Computed values

rhombohedral Cs2 N2 Te1 (R-3m); HSE06 hybrid DFT; lattice constant a 6.393 Å; lattice constant c 15.79 Å; mass density 3.757 g/cm3; average nearest-neighbor distance 2.583 Å
TiSe2 (P63mc), -1.6% biaxial strain in the (0001) plane; r2SCAN+D3(BJ); lattice constant a 3.476 Å; lattice constant c 12.43 Å; mass density 5.257 g/cm3; average nearest-neighbor distance 2.532 Å; minimum distance from Se to its nearest neighbors 2.531 Å; longest Se bond length in the first coordination shell 2.536 Å [observed: unstrained TiSe2 (hexagonal, P-3m1): density = 5.26 g/cm³]
rhombohedral Au1 F6 Na1 (R-3m), under 1.5 GPa pressure; HSE06 hybrid DFT; lattice constant a 7.388 Å; lattice constant c 6.848 Å; mass density 5.139 g/cm3; average nearest-neighbor distance 1.993 Å; average distance from the Au site to its 6 nearest neighbors 1.890 Å
tetragonal Al3 Ni2 Ti1 (P4/mmm); r2SCAN meta-GGA; lattice constant a 2.854 Å; lattice constant c 9.686 Å; mass density 5.184 g/cm3; average nearest-neighbor distance 2.534 Å
tetragonal Ba1 Ca3 Se4 (P4/mmm), under 2 GPa pressure; r2SCAN meta-GGA; lattice constant a 4.314 Å; lattice constant c 12.07 Å; mass density 4.239 g/cm3; average nearest-neighbor distance 2.933 Å; minimum distance from Ba to its nearest neighbors 3.050 Å; longest Ba bond length in the first coordination shell 3.166 Å
Cd3Zn3SeTe5 (P3m1), at 1 GPa; HSE06 hybrid DFT; lattice constant a 4.394 Å; lattice constant c 21.85 Å; mass density 5.682 g/cm3; average nearest-neighbor distance 2.668 Å; minimum distance from Se to its nearest neighbors 2.463 Å; longest Se bond length in the first coordination shell 2.619 Å
tetragonal Ag1 Na1 S1 (P4/nmm); r2SCAN meta-GGA; lattice constant a 4.081 Å; lattice constant c 7.056 Å; mass density 4.605 g/cm3; average nearest-neighbor distance 2.743 Å
rhombohedral As1 Cd1 Ga1 Se1 (R3m); r2SCAN meta-GGA; lattice constant a 4.116 Å; lattice constant c 20.86 Å; mass density 5.470 g/cm3; average nearest-neighbor distance 2.503 Å
cubic Co1 Ga1 Mn1 Nb1 (F-43m); DFT (PBEsol); lattice constant a 5.873 Å; mass density 9.066 g/cm3; average nearest-neighbor distance 2.543 Å; average distance from Nb to its 8 nearest neighbors 2.543 Å
hexagonal Al5 C3 N1 (P6_3mc), -1% isotropic strain within the (0001) plane; r2SCAN meta-GGA; lattice constant a 3.256 Å; lattice constant c 21.75 Å; mass density 3.075 g/cm3; average nearest-neighbor distance 1.915 Å; minimum distance from Al to its nearest neighbors 1.841 Å; longest Al bond length in the first coordination shell 2.149 Å [observed: unstrained Al5 C3 N1 (E9_4 type, P63mc): a = 3.29, c = 21.64 Å; unstrained Al5 C3 N1 (P63mc): density = 3.039 g/cm³ (X-ray density, X-ray diffraction)]
tetragonal As1 Cl4 F1 Fr2 O1 (I4mm), ε_[001] = -0.8%, uniaxial; HSE06 hybrid DFT; lattice constant a 7.204 Å; lattice constant c 10.67 Å; mass density 4.183 g/cm3; average nearest-neighbor distance 2.422 Å; minimum distance from O to its nearest neighbors 1.650 Å; longest O bond length in the first coordination shell 1.650 Å
tetragonal Cd1 Te4 Zn3 (P-4m2); r2SCAN meta-GGA; lattice constant a 4.390 Å; lattice constant c 12.52 Å; mass density 5.639 g/cm3; average nearest-neighbor distance 2.676 Å; minimum distance from Cd to its nearest neighbors 2.812 Å; longest Cd bond length in the first coordination shell 2.812 Å
orthorhombic As1 B4 P2 Sb1 (Amm2), under 5 GPa pressure; r2SCAN meta-GGA; lattice constant a 3.333 Å; b-axis lattice constant 6.679 Å; lattice constant c 9.500 Å; mass density 4.740 g/cm3; average nearest-neighbor distance 2.002 Å; minimum distance from Sb to its nearest neighbors 2.152 Å
orthorhombic Au1 Br3 Cs4 (Cmmm); HSE06 hybrid DFT; lattice constant a 10.44 Å; b-axis lattice constant 14.75 Å; lattice constant c 5.213 Å; mass density 4.005 g/cm3; average nearest-neighbor distance 3.678 Å
orthorhombic Ir1 Rh3 (Pmmm); r2SCAN meta-GGA; lattice constant a 2.693 Å; b-axis lattice constant 3.812 Å; lattice constant c 5.388 Å; mass density 15.04 g/cm3; average nearest-neighbor distance 2.684 Å
orthorhombic lanthanum tungsten nitride (LaWN3) (Pmc2_1); HSE06 hybrid DFT; lattice constant a 3.935 Å; b-axis lattice constant 5.661 Å; lattice constant c 5.808 Å; mass density 9.363 g/cm3; average nearest-neighbor distance 2.002 Å; average distance from W to its 6 nearest neighbors 2.039 Å
orthorhombic manganese telluride (MnTe) (Cmc2_1), +1.2% isotropic strain within the (100) plane; DFT (PBEsol); lattice constant a 4.318 Å; b-axis lattice constant 7.461 Å; lattice constant c 7.271 Å; mass density 5.176 g/cm3; average nearest-neighbor distance 2.662 Å; minimum distance from Te to its nearest neighbors 2.662 Å [observed: unstrained MnTe (hexagonal, P63/mmc): density = 6.2 g/cm³]
CuGaC4N4 (P-43m), +0.75% uniaxial strain along [111]; r2SCAN meta-GGA; lattice constant a 5.812 Å; mass density 2.008 g/cm3; average nearest-neighbor distance 1.311 Å; minimum distance from Cu to its nearest neighbors 1.925 Å; longest Cu bond length in the first coordination shell 1.927 Å; mean transverse strain ε_trans -0.345 % [observed: unstrained CuGaC4N4 (P-43m): a = 5.729 Å (X-ray powder diffraction)]
cubic O1 Sc1 Y3 (Pm-3m); r2SCAN meta-GGA; lattice constant a 4.875 Å; mass density 4.696 g/cm3; average nearest-neighbor distance 2.639 Å; average distance from Sc to its 12 nearest neighbors 3.447 Å
orthorhombic Mo1 O8 V2 (Cmm2); r2SCAN meta-GGA; lattice constant a 3.641 Å; b-axis lattice constant 19.15 Å; mass density 3.745 g/cm3; average nearest-neighbor distance 1.719 Å [observed: a = 3.62, b = 19.4, c = 4.13 Å (diffraction, on the paper's own axes)]
orthorhombic Ag2 Ba1 Ga1 Sn1 (Imm2); r2SCAN meta-GGA; lattice constant a 4.613 Å; b-axis lattice constant 4.768 Å; lattice constant c 11.43 Å; mass density 7.153 g/cm3; average nearest-neighbor distance 2.850 Å
tetragonal Al3 Cu1 Fe2 (P4/mmm), ε_[110] = +1.5%, uniaxial; DFT (PBEsol); lattice constant a 2.921 Å; lattice constant c 8.416 Å; mass density 5.925 g/cm3; average nearest-neighbor distance 2.449 Å; minimum distance from Al to its nearest neighbors 2.412 Å; longest Al bond length in the first coordination shell 3.046 Å
GaBAs2 (R3m); r2SCAN meta-GGA; lattice constant a 3.696 Å; lattice constant c 18.40 Å; mass density 5.271 g/cm3; average nearest-neighbor distance 2.179 Å; minimum distance from B to its nearest neighbors 2.069 Å; longest B bond length in the first coordination shell 2.231 Å
rhombohedral Si1 Sn7 (R3m), -0.75% isotropic strain within the (11-20) plane; r2SCAN meta-GGA; lattice constant a 4.527 Å; lattice constant c 44.27 Å; mass density 5.414 g/cm3; average nearest-neighbor distance 2.736 Å; minimum distance from Si to its nearest neighbors 2.598 Å; longest Si bond length in the first coordination shell 2.730 Å